First-principles data

compound	symmetry	case	functional	remark	result	experiment
21R-SiC	R3m	-	Tersoff (force field)	-	average volume per atom 10.1 Å³/atom	SiC (P3m1): volume = 10.35 Å³/atom (diffraction)
MoIr	P3̄m1, trigonal	-	WC	-	density of states N(E) averaged over approximately EF ± 0.2 eV 0.945 states/eV per atom	-
Mn2Fe4CdPb	R-3m	-	DFT-PBEsol	-	density of states N(E) averaged over approximately EF ± 0.2 eV 1.226 states/eV per atom; spin polarization ratio near the Fermi energy -40.90 %; maximum local spin moment 2.583 μB	-
SnSe	-	two-dimensional structure	DFT-PBE	-	mean 2D Young's modulus 26.20 N/m	-
Li₆NBi	P6̄m2, hexagonal	-	SCAN	-	density of states N(E) averaged over approximately EF ± 0.2 eV 0.033 states/eV per atom	-
Ge₂Sb₂S₂Te₃	Cm, monoclinic	-	SevenNet-0 (machine-learned potential)	-	enthalpy of formation -0.11 eV atom⁻¹	-
Li₂AuCuCd₄	R3m, rhombohedral	-	DFT-PBE	-	average volume per atom 17.9 Å³/atom	-
TaVS₅	I4mm, tetragonal	under 2 GPa pressure	PET-OMAD-S (machine-learned potential)	-	average volume per atom 29.5 Å³/atom	-
InBN2	P3m1	-	DFT (r2SCAN)	-	average volume per atom 10.5 Å³/atom	-
CdSSe₄	Pmn2₁, orthorhombic	uniaxial [100] strain of -1.6%	r2SCAN+D3(BJ)	-	maximum first-shell bond length around selenium 2.910 Å; average Poisson strain 0.452 %	-
alpha-Si3N4	P31c	-	PBE+D3(BJ)	-	hole eff. mass (directional harmonic avg.) 1.440 m_e	-
HfTa₃CN₃	Amm2, orthorhombic	-	DFT (r2SCAN)	-	density of states N(E) averaged over approximately EF ± 0.2 eV 0.272 states/eV per atom	-
YScV₂O₆	P3̄m1, trigonal	-	DFT-PBEsol	-	magnetic moment per atom 0.33 μ_B/atom	-
ReNa₂Cl₆	R3̄, rhombohedral	-	rVV10	not the ground state	magnetic moment per atom 0.33 μ_B/atom	-
CdGe4Se2Te3	I4mm	-	DFT-PBE	-	average volume per atom 26.8 Å³/atom	-
karrooite (MgTi₂O₅)	-	under biaxial strain of -1% in the (100) plane	DFT-PBE	doubtful	hole eff. mass (directional harmonic avg.) 1.043 m_e	-